First-principles data

Formula	Space group	Case	Theory	Remark	Result	measured
NbVN2	P3m1	+1% biaxial strain in the (0001) plane	PET-OMAD-S (machine-learned potential)	-	elastic strain energy 3.598 meV per atom; average in-plane normal stress (+ tensile, − compressive) 5.886 GPa	-
ordered HfTa0.5Nb0.5N2	P-6m2	20% unlike-species pairs, P-6m2 ordering	r2SCAN meta-GGA	-	calculated density 12.90 g/cm^3; mean distance to the closest neighbouring atom 2.218 Å; lattice parameter a 3.040 Å; cell parameter along the c axis 22.09 Å	-
alpha-cristobalite SiO2	P4_12_12	under uniaxial strain of -1.2% in the [100] direction	DFT (PBEsol)	without LO-TO splitting	highest phonon wavenumber at q = 0 (without LO–TO splitting) 1186 1/cm	unstrained SiO2 (P41212): highest zone-centre phonon = 1196 cm⁻¹ (powder, infrared spectroscopy)
IrRu3	Cmmm	under an applied pressure of 4 GPa	MACE-MPA-0 (machine-learned potential)	-	V/N 14 Å³/atom	-
InGaAlAs3	P3m1	-	PET-MAD-S 1.6 (machine-learned potential)	-	frequency of the lowest Γ-point optical mode (negative values denote imaginary frequencies) 47.72 1/cm	-
ordered W0.75Mo0.25S2	Imm2	under uniaxial strain of +2% in the [100] direction	vdW-DF-cx	doubtful	me* 0.60 m₀	-
Cu2MnPtS4	I-42m	-	DFT (PBEsol)	-	density of electronic states g(E) within roughly 0.2 eV on either side of the Fermi level 0.615 states/eV per atom; spin polarisation near the Fermi level 16.63 %; maximum local spin moment 2.021 μB	-
NbSSe	P-3m1	-	DFT-LDA	-	density of electronic states g(E) within roughly 0.2 eV on either side of the Fermi level 0.877 states/eV per atom	-
SnAg2Cd	Fm-3m	at 12 GPa	r2SCAN meta-GGA	-	density of electronic states g(E) within roughly 0.2 eV on either side of the Fermi level 0.305 states/eV per atom	-
orthorhombic perovskite CdSnO3	-	-	PET-OMat-S (machine-learned potential)	-	V/N 13 Å³/atom	-
ordered Mg1.5Zn0.5SiO4	R-3m	-	DFT (PBEsol)	-	lattice parameter a 5.761 Å; cell parameter along the c axis 13.95 Å; calculated density 4.008 g/cm^3; mean distance to the closest neighbouring atom 1.790 Å	-
NiSi2	Fm-3m	-	DFT (PBE)	-	V/N 13 Å³/atom	volume = 13.17 Å³/atom (diffraction)